First-principles data

With HSE06+D3, we obtain for SnGeTe2 (R-3m) a formation energy of -0.2 eV/atom.
Calculations on tetragonal CaPt2Si (I4/mcm) with r2SCAN yield a formation energy of -0.7 eV/atom.
With r2SCAN, we obtain for cubic NaPtP (P213) a formation energy of -0.7 eV/atom.
Calculations on tetragonal KNa2Ni2N2 (P4/mbm) with r²SCAN+rVV10 yield a formation energy of -0.2 eV/atom.
With r²SCAN+rVV10, we obtain for tetragonal Ta2Si (I4/mcm) a formation energy of -0.6 eV/atom. As measured, Ta2Si (I4/mcm) has a formation enthalpy of -30 kcal/mol, or -0.434 eV/atom (298 K).
Calculations on K4CdAs2 (R-3m) with r²SCAN+rVV10 yield a formation energy of -0.5 eV/atom.
Calculations on hexagonal NeHfCl3 (P63/mmc) with r2SCAN yield a formation energy of -1.6 eV/atom.
With r2SCAN, we obtain for Fe6GaAs (P-6m2) a formation energy of -0.1 eV/atom.
Calculations on CuPt-ordered In0.5Ga0.5As (R3m) with HSE06 yield a formation energy of -0.4 eV/atom.
Calculations on monoclinic BeV2O6 (C2) with r²SCAN+rVV10 yield a formation energy of -2.6 eV/atom.
With r²SCAN+rVV10, we obtain for MgSnGeTe3 (P3m1) a formation energy of -0.4 eV/atom.
Calculations on tetragonal InPb2Bi (P4/mmm) with r²SCAN+rVV10 yield a formation energy of 0.0 eV/atom.
With r2SCAN, we obtain for RbZr2(PO4)3 (R-3c) a formation energy of -3.0 eV/atom.
With HSE06, we obtain for tetragonal Zn6SiO8 (I-42m) a formation energy of -1.8 eV/atom.
Calculations on monoclinic Li2CaPd2O4 (C2/m) with r2SCAN yield a formation energy of -1.7 eV/atom.
With r²SCAN+rVV10, we obtain for K2Li2Th3P4 (P3m1) a formation energy of -1.1 eV/atom.
Calculations on tetragonal Li2BaTa2O7 (I4/mmm) with r2SCAN yield a formation energy of -3.0 eV/atom.
Calculations on tetragonal Li2TiZn3 (P4/mmm) with PBE yield a formation energy of -0.2 eV/atom.
With vdW-DF-cx, we obtain for AgAuBr2Cl2 (C2/c) a formation energy of -0.3 eV/atom.
Calculations on trigonal Ag2PtBr6 (P-3) with r²SCAN+rVV10 yield a formation energy of -0.4 eV/atom. In the lab, Ag2PtBr6 (phase not stated) shows a formation enthalpy of -398 kJ/mol (single crystal, 298 K).
With r2SCAN, we obtain for YbNiSb half-Heusler a formation energy of -0.8 eV/atom.
Calculations on monoclinic KVTeO6 (C2) with r2SCAN yield a formation energy of -1.8 eV/atom.
With PBEsol, we obtain for hexagonal NaVSb2 (P-6m2) a formation energy of -0.2 eV/atom.
With r2SCAN, we obtain for Mg5CuAg3 (P-31m) a formation energy of -0.1 eV/atom.
With r2SCAN, we obtain for monoclinic GeOs2AsS2 (Cm) a formation energy of -0.3 eV/atom.
With r²SCAN+rVV10, we obtain for tetragonal BaCN2 a formation energy of -1.0 eV/atom. In the lab, BaCN2 (phase not stated) shows a formation enthalpy of -63.8 kcal/mol, or -0.692 eV/atom (298 K).
With r2SCAN, we obtain for orthorhombic HBO2 (P212121) a formation energy of -2.0 eV/atom. When HBO2 (phase not stated) is measured, the formation enthalpy is -794.25 kJ/mol (298.15 K).
Calculations on cubic LiIr2Sb (Fm-3m) with r2SCAN yield a formation energy of -0.3 eV/atom.
With HSE06, we obtain for hexagonal La(OH)3 (P63/m) a formation energy of -2.0 eV/atom. When it is measured, the formation enthalpy is -1410 kJ/mol (298.15 K).
With r²SCAN+D4, we obtain for triclinic Ga(NH3)F2 (P1) a formation energy of -1.3 eV/atom.
With r²SCAN+rVV10, we obtain for demicheleite-(Cl) (BiSCl) a formation energy of -0.8 eV/atom. Experimentally, BiSCl (Pnma) has a formation enthalpy of -207.5 kJ/mol (powder, 298 K, decomposition pressure measurements).
With r²SCAN+rVV10, we obtain for K2TiTe2Se (Cmc21) a formation energy of -1.2 eV/atom.